{"formula": "LaIn₂", "sg": "Fd3̄m", "xc": "r2SCAN+SOC", "enthalpy of formation [eV atom⁻¹]": -0.63}
{"formula": "SnPbGe₄", "sg": "Imm2", "case": "+4.5% shear deformation between [010] and [100]", "xc": "r2SCAN", "remark": "without LO-TO splitting", "highest optical phonon frequency at Γ [cm⁻¹]": 271}
{"formula": "BeZnIBr₃", "sg": "P1", "xc": "PBEsol+D3(BJ)", "calculated band gap [eV]": 3.67}
{"formula": "Ti3VRu4", "sg": "Im-3m", "xc": "PBEsol", "volume [Å3/atom]": 13.8}
{"formula": "SrRhSn", "sg": "P4/nmm", "case": "uniaxial [110] strain of +1%", "xc": "HSE06", "calculated band gap [eV]": 0.00}
{"formula": "Sn₄Ge₂SeTe₅", "sg": "P3m1", "xc": "HSE06", "calculated band gap [eV]": 0.31}
{"formula": "Ce2N2Se", "sg": "P-3m1", "xc": "HSE06", "volume [Å3/atom]": 18.2}
{"formula": "GaAl₂As₃", "sg": "I4̄m2", "case": "uniaxial [001] strain of -1%", "xc": "r2SCAN", "lattice parameter a [angstrom]": 4.027, "unit cell dimension c [angstrom]": 16.84, "ρ [g/cm³]": 4.239, "mean nearest-neighbor separation [angstrom]": 2.452, "minimum first-shell distance around Ga [angstrom]": 2.457, "first-shell Ga bond distance (max.) [angstrom]": 2.457}
{"formula": "CdAuSn", "sg": "F-43m", "case": "on the lattice of AgAuSn", "xc": "PBEsol", "density of states within about 0.2 eV of the Fermi energy [states/eV per atom]": 0.293, "mean carrier speed at the Fermi energy [10⁵ m/s]": 11.46, "orientationally averaged unscreened plasma frequency [eV]": 6.998, "direction-averaged ρλ [10⁻¹⁶ Ω m²]": 12.39}
{"formula": "Mg₄TeSe₃", "sg": "Pm3̄m", "case": "ε_biax = -2% in the (111) plane", "xc": "HSE06", "remark": "without LO-TO splitting", "highest optical phonon frequency at Γ [cm⁻¹]": 287}
{"formula": "NiAs-type MgSe", "sg": "P63/mmc", "xc": "MACE-MPA-0 (machine-learned potential)", "energy difference ΔE with respect to the wurtzite phase [meV/atom]": 26.66}
{"formula": "BSe", "sg": "R-3m", "case": "+1.6% biaxial strain in the (0001) plane", "xc": "r2SCAN+D3(BJ)", "lattice parameter a [angstrom]": 3.304, "ρ [g/cm³]": 4.489, "mean nearest-neighbor separation [angstrom]": 1.896, "minimum first-shell distance around B [angstrom]": 1.679, "first-shell B bond distance (max.) [angstrom]": 1.679}
{"formula": "V5Pd", "sg": "Cmmm", "xc": "MEAM (force field)", "remark": "doubtful: it relaxed to a cell whose proportions differ from the given one's by over 8%", "volume [Å3/atom]": 14.1}
{"formula": "shcherbinaite (vanadia)", "case": "+2.25% shear deformation between [010] and [100]", "observed": "unstrained V2O5 (Pmmn): static permittivity = 14", "xc": "PBEsol", "static relative permittivity": 17.3}
{"formula": "TiTa₃C₂P₂", "sg": "P3m1", "xc": "r2SCAN+SOC", "density of states within about 0.2 eV of the Fermi energy [states/eV per atom]": 0.256}
{"formula": "γ-InSe", "sg": "R3m", "case": "at 3 GPa", "observed": "InSe (rhombohedral, R3m) at ambient pressure: smallest direct gap = 1.35 eV", "xc": "GW (G0W0@PBEsol)", "calculated minimum direct energy gap [eV]": 1.109}
{"formula": "SrMg₅As₄", "sg": "P3̄m1", "case": "lattice fixed to that of SrMg₅P₄", "xc": "r2SCAN", "mean nearest-neighbor separation [angstrom]": 2.650, "average As-site bond length (first coordination sphere) [angstrom]": 2.666}
{"formula": "InBr (indium(I) bromide)", "sg": "Fm3̄m", "observed": "InBr (Cmcm): band gap = 2.13 eV (an indirect exciton gap, at 2 K, by wavelength-modulated absorption, on a single crystal)", "xc": "vdW-DF3-opt1", "calculated band gap [eV]": 0.96}
{"formula": "LaRuCoAs₂", "sg": "I4̄m2", "case": "lattice fixed to that of SrRuCoAs₂", "xc": "HSE12+SOC", "density of states within about 0.2 eV of the Fermi energy [states/eV per atom]": 0.270}
{"formula": "Sc₂HfIr₂", "sg": "P3̄m1", "case": "uniaxial [112̄0] strain of +1.5%", "xc": "HSE12s", "calculated band gap [eV]": 0.00}
{"formula": "ScIn₂Te₂S₂", "sg": "Cm", "xc": "PET-OMat-S (machine-learned potential)", "Voigt–Reuss–Hill shear modulus [GPa]": 12.43, "Hill-averaged Young's modulus [GPa]": 31.60, "frequency of the highest optical mode at Γ in the computed cell [cm⁻¹]": 273.1, "E_mix (ref. Sc₃Te₂S₂ and In₃Te₂S₂, both C2/m) [meV/atom]": 17.66, "polycrystalline Poisson's ratio ν (Hill average)": 0.271, "longitudinal sound velocity v_l (polycrystalline) [km s⁻¹]": 2.819}
{"formula": "MgLa₃Y₂", "sg": "P4/mmm", "case": "uniaxial [110] strain of +1.5%", "xc": "LDA", "density of states within about 0.2 eV of the Fermi energy [states/eV per atom]": 1.345, "E_strained − E_unstrained [meV/atom]": 0.737, "stress along the uniaxial loading direction (positive for tension) [GPa]": 0.423}
{"formula": "SnC (tin carbide)", "sg": "P4₂/mnm", "case": "uniaxial [001] strain of +1%", "xc": "MACE-MPA-0 (machine-learned potential)", "volume [Å3/atom]": 17.2}
{"formula": "Li₄NBr", "sg": "R3̄m", "xc": "r2SCAN", "remark": "doubtful", "hole effective mass (harmonic mean over directions) [m₀]": 1.036}